compound; space group; functional; computed min. direct gap [eV]; experiment
MoSBr; F-43m; HSE06; 1.84; -
potassium lanthanum fluoride; P4/mmm; r2SCAN; 7.19; -
ZnIn2S4; P3m1; HSE06; 1.23; ZnIn2S4 (hexagonal, P63mc): band gap = 2.4 eV (powder, UV-vis diffuse reflectance)
Hg5Sn2F12; P-1; HSE06; 2.77; -